First-principles data

When In3P2As in C222_1 is calculated with PBE, the calculated density is 4.886 g/cm^3, the average nearest-neighbor distance is 2.592 angstrom, the unit-cell parameter a is 6.023 angstrom, the b is 18.05 angstrom and the unit-cell parameter c is 6.021 angstrom. When Pt in Fm-3m (-1.5% biaxial strain in the (001) plane) is calculated with PBE, the calculated density is 20.93 g/cm^3, the average nearest-neighbor distance is 2.763 angstrom, the minimum distance from Pt to its nearest neighbors is 2.763 angstrom, the longest Pt bond length in the first coordination shell is 2.816 angstrom and the strain perpendicular to the (001) plane is 2.191 %. Measurements on unstrained Pt (native platinum, Fm-3m) find a density of 21.45 g/cm³. When alpha-GeSe in Pnma is calculated with rev-vdW-DF2, the calculated density is 5.337 g/cm^3, the average nearest-neighbor distance is 2.584 angstrom, the unit-cell parameter a is 11.07 angstrom, the b is 3.897 angstrom, the unit-cell parameter c is 4.372 angstrom and the minimum pair distance r_min around Ge sites is 2.584 angstrom. Experimentally, it has a density of 5.6 g/cm³ (orthorhombic, 298 K) and a = 10.833, b = 3.836, c = 4.395 Å (orthorhombic alpha-GeSe, single crystal, 250.7 K, Pnma setting, single-crystal XRD, on the paper's own axes). When Os in P63/mmc is calculated with r2SCAN, the calculated density is 22.49 g/cm^3, the average nearest-neighbor distance is 2.678 angstrom, the unit-cell parameter a is 2.740 angstrom, the unit-cell parameter c is 4.322 angstrom and the average nearest-neighbor distance at the 12-coordinate Os site is 2.709 angstrom. Experimentally, Os (P63/mmc) has a density of 22.48 g/cm³ (directly measured) and a = 2.735, c = 4.319 Å (hcp, 298 K). When NiFe in Pm-3m is calculated with PBEsol, the calculated density is 8.535 g/cm^3, the average nearest-neighbor distance is 2.437 angstrom, the unit-cell parameter a is 2.814 angstrom and the minimum pair distance r_min around Ni sites is 2.437 angstrom. In the lab, NiFe (tetrataenite, P4/mmm) shows a density of 8.28 g/cm³. When Sc4Ga3N7 in Cm is calculated with PBEsol, the calculated density is 5.481 g/cm^3, the average nearest-neighbor distance is 2.119 angstrom, the unit-cell parameter a is 9.758 angstrom, the b is 4.430 angstrom, the unit-cell parameter c is 6.895 angstrom and the ∠(a, c) of the conventional cell is 98.06 deg. When B3AlN2Sb2 in Pmm2 is calculated with PBEsol, the calculated density is 5.142 g/cm^3, the average nearest-neighbor distance is 1.852 angstrom, the unit-cell parameter a is 2.769 angstrom, the b is 2.907 angstrom, the unit-cell parameter c is 13.28 angstrom and the average nearest-neighbor distance at the 2-coordinate B site is 1.564 angstrom. We ran PBE on chalcopyrite silver indium telluride and found that its calculated density is 5.660 g/cm^3, its average nearest-neighbor distance is 2.824 angstrom, its unit-cell parameter a is 6.568 angstrom, its unit-cell parameter c is 13.00 angstrom and its average nearest-neighbor distance at the 4-coordinate Te site is 2.835 angstrom. In experiments on AgInTe2 (I-42d), the density is 6.12 g/cm³ (chalcopyrite, X-ray) and a = 6.42, c = 12.59 Å (chalcopyrite, 298 K).